Computed values

crystal & symmetry & system & measured & functional & remark & result \\
\hline
AgCrSe$_{2}$ & R3m, rhombohedral & biaxially strained by +1% in the (0001) plane & unstrained AgCrSe2 (hexagonal delafossite-type, polar R3m): saturation moment per atom = 0.7 μB (single crystal, in a saturating field, pulsed-field magnetization) & PBE0 & - & net spin moment 0.75 μB/atom \\
La2ScAlO6 & P4/mmm & - & - & CHGNet 0.3.0 (machine-learned potential) & - & bulk modulus 183 GPa \\
MnVAsSb & P3m1, trigonal & at 2 GPa & - & DFT (PBE) & - & computed energy gap 0.00 eV \\
MgHgZnTe$_{3}$ & P3m1, trigonal & biaxially strained by -1.5% in the (0001) plane & - & DFT (PBE) & - & strain perpendicular to the (0001) plane 1.065 % \\
Ga2NP & P3m1 & -0.5% biaxial strain in the (0001) plane & - & DFT (PBEsol) & - & DOS near E$_{F}$ (about ±0.2 eV) 0.084 states/eV per atom; energy difference ΔE with respect to the unstrained lattice 0.596 meV/atom; mean in-plane stress (negative in compression) -1.184 GPa \\
GaAlN$_{2}$ & P3m1, trigonal & P3m1 ordered phase, 17% dissimilar pairs & - & DFT (PBEsol) & - & total energy with respect to the P3m1 configuration with 33% unlike-atom pairs -1.068 meV/atom \\
Ta$_{9}$Co$_{2}$S$_{6}$ & P$\bar{6}$2m, hexagonal & biaxially strained by -1.5% in the (0001) plane & - & DFT (PBE) & - & strain perpendicular to the (0001) plane 1.386 % \\
Cu$_{2}$Al$_{2}$SbPCl$_{2}$ & C2, monoclinic & biaxially strained by +0.8% in the (100) plane & - & HSE06 hybrid DFT & - & computed minimum vertical band gap 2.330 eV \\
Zn$_{2}$GeSiN$_{4}$ & Pc, monoclinic & under uniaxial strain of +2% in the [001] direction, other dimensions fixed & - & SevenNet-0 (machine-learned potential) & - & energy difference ΔE with respect to the unstrained lattice 4.080 meV/atom; applied uniaxial stress (σ > 0 for tension) 5.840 GPa \\
PbSnO$_{2}$ & R3m, rhombohedral & biaxially strained by +1.5% in the (0001) plane & - & HSE06@PBE & - & computed minimum vertical band gap 1.978 eV \\
InGaSe$_{2}$ & P4/mmm, tetragonal & - & - & DFT (PBEsol) & - & ρ$_{calc}$ 6.323 g/cm3; avg. NN distance r$_{NN}$ 2.799 Å; a-axis length 4.009 Å; unit-cell edge length c 5.598 Å; mean distance between the selenium site and the 6 closest atoms 2.823 Å \\
Ti$_{5}$CoSb$_{2}$ & I4/mcm, tetragonal & biaxially strained by +3% in the (100) plane & - & DFT (PBE) & - & unit-cell edge length c 5.219 Å; ρ$_{calc}$ 6.222 g/cm3; avg. NN distance r$_{NN}$ 2.634 Å; shortest center-to-vertex distance in the Co coordination polyhedron 2.582 Å; largest Co–ligand distance in the first coordination shell 2.609 Å; strain perpendicular to the (100) plane -2.099 % \\
MgCuP & Pnma & +4.5% shear strain between [100] and [001] & - & DFT-LDA & - & energy difference ΔE with respect to the unstrained lattice 5.633 meV/atom; shear stress τ 2.823 GPa \\
CuFeCoAu & Pmm2, orthorhombic & biaxially strained by +0.8% in the (001) plane & - & DFT (PBE) & - & computed energy gap 0.00 eV \\
Zr$_{6}$VTe$_{2}$ & P$\bar{6}$2m, hexagonal & - & - & SevenNet-0 (machine-learned potential) & - & E$_{form}$ -0.47 eV per atom \\
CrTi$_{3}$ZrN$_{5}$ & I4mm, tetragonal & - & - & DFT (PBEsol) & - & DOS near E$_{F}$ (about ±0.2 eV) 0.366 states/eV per atom; spin polarization around the Fermi energy -11.54 %; largest local magnetic moment (spin contribution) 1.992 μ_B \\
K$_{2}$LiMnF$_{6}$ & I4/mmm, tetragonal & - & - & PBE+U & - & volume per atom 13.6 Å^3/atom \\
K2ZrMoS6 & P4/mmm & at 6 GPa & - & DFT (PBE) & - & DOS near E$_{F}$ (about ±0.2 eV) 0.435 states/eV per atom \\
Ni$_{3}$Si$_{5}$As & P3m1, trigonal & - & - & SevenNet-0 (machine-learned potential) & - & E$_{form}$ -0.34 eV per atom \\
SnSiO$_{4}$ & P321, trigonal & - & - & HSE03 & - & computed minimum vertical band gap 3.826 eV \\
hcp Cd & P6$_{3}$/mmc, hexagonal & - & - & r2SCAN meta-GGA & doubtful: it relaxed to a cell whose proportions differ from the given one's by over 8%; without LO-TO splitting & ω$_{max}$(Γ) 91 1/cm \\
half-Heusler LuNiSb & F$\bar{4}$3m, cubic & +3.6% biaxial strain parallel to (111), zero out-of-plane strain & - & MACE-MPA-0 (machine-learned potential) & - & energy difference ΔE with respect to the unstrained lattice 36.79 meV/atom; mean in-plane stress (negative in compression) 7.244 GPa \\
BaSrRu$_{2}$O$_{6}$ & Imm2, orthorhombic & -1.5% [010] uniaxial strain & - & SevenNet-0 (machine-learned potential) & - & volume per atom 13.0 Å^3/atom \\
NaCl-type YSe & - & biaxially strained by -2% in the (001) plane & - & DFT (PBE) & - & lowest zone-center optical phonon frequency (negative if imaginary) 190.6 1/cm \\
Sc3Ga2AlN6 & Cm & at 8 GPa & - & DFT (PBE) & - & reciprocal of the direction-averaged inverse hole effective mass 0.583 m_0 \\
Li2MnF6 & P42/mnm & - & - & RPBE & - & reciprocal of the direction-averaged inverse hole effective mass 6.055 m_0; largest local magnetic moment (spin contribution) 2.645 μ_B \\
NbCrMo4N6 & P3m1 & - & - & DFT (PBE) & - & a-axis length 2.864 Å; unit-cell edge length c 16.81 Å; ρ$_{calc}$ 8.521 g/cm3; avg. NN distance r$_{NN}$ 2.151 Å \\
zinc-blende GaAs & F-43m & - & band gap = 1.43 eV (zincblende) & HSE06 hybrid DFT & - & computed minimum vertical band gap 0.923 eV \\
wurtzite CdSe & P63mc & - & band gap = 1.74 eV (hexagonal) & HSE06 hybrid DFT & - & computed energy gap 1.63 eV \\
chalcopyrite MgSiN$_{2}$ & - & - & - & DFT (PBEsol) & - & volume per atom 10.6 Å^3/atom \\
CoNiB$_{2}$ & Pmn2$_{1}$, orthorhombic & - & - & DFT (PBE) & - & DOS near E$_{F}$ (about ±0.2 eV) 0.455 states/eV per atom \\
Fe2Co & Fmmm & -0.75% biaxial strain in the (010) plane & - & DFT-LDA & - & net spin moment 2.28 μB/atom \\